InAu2Bi (Pm, #6) by r²SCAN (remark: doubtful: it relaxed to a cell whose proportions differ from the given one's by over 8%) -> bulk modulus 80 GPa
Au3Cu (P63/mmc, #194) by MACE-MPA-0 (machine-learned potential) -> atomic volume 16.8 A^3/atom; vs measured: Au3Cu (Pm-3m): volume = 15.76 Å³/atom (diffraction)
WZn2Ga (P4/mmm, #123) by HSE06 -> second-order elastic constant C13 133.5 GPa, second-order elastic constant C33 187.2 GPa, second-order elastic constant C44 95.78 GPa, Poisson's ratio (Hill) 0.317
LuTaO4 (P2/c, #13), uniaxial strain ∥ [010]: +0.8% by HSE06 -> cell length a 5.005 Å, b-axis lattice constant 5.723 Å, lattice constant c 5.223 Å, D_calc 9.341 g/cm³, ⟨dNN⟩ 1.968 Å, minimum first-shell distance around Lu 2.199 Å; vs measured: LuTaO4 (M'-type fergusonite, P2/a, P2/c): a = 5.237, b = 5.424, c = 5.058 Å (ceramic, P2/a setting, powder XRD, on the paper's own axes); unstrained LuTaO4 (phase not stated): density = 9.75 g/cm³
In3Ga2Al2Sb7 (R3m, #160) by PET-OMat-S+D3(BJ) (machine-learned potential) -> atomic volume 31.5 A^3/atom
SiBr4 (I-42m, #121) by rVV10 (remark: without LO-TO splitting) -> highest-frequency Γ mode without LO–TO splitting 439 1/cm
Ag2HgGeS4 (I-42m, #121) by mBEEF -> atomic volume 23.4 A^3/atom
BaAlZn2Ga2 (P-3m1, #164) by PBEsol+D3(BJ) -> E_form -0.25 eV atom⁻¹
GdCuO2 (R-3m) by PBEsol -> cell length a 3.590 Å, lattice constant c 16.88 Å, D_calc 6.686 g/cm³, ⟨dNN⟩ 1.923 Å, mean interatomic distance between copper and its 2 nearest neighbouring atoms 1.795 Å
BaMgAg2Ga (Imm2, #44) by HISS (remark: doubtful: it relaxed to a cell whose proportions differ from the given one's by over 8%) -> computed electronic band gap 0.00 eV
PtAu2 (Cmcm, #63) by r²SCAN -> E_form 0.05 eV atom⁻¹
TlCdRhI6 (P312, #149) by revPBE0 (remark: without LO-TO splitting) -> highest-frequency Γ mode without LO–TO splitting 201 1/cm
InGaB2N4 (I-42m), -0.8% uniaxial strain along [001] by PBEsol -> atomic volume 9.1 A^3/atom
ordered Mg0.5Hg0.5S (Pmc21, #26) by PBEsol -> me* 0.16 m_0
VRuSi (P63/mmc, #194) by HSE06 -> computed electronic band gap 0.00 eV
Sn2ZnO2Cl2 (C2/m) by r2SCAN+rVV10 -> direction-averaged hole mass mh (harmonic mean) 0.836 m_0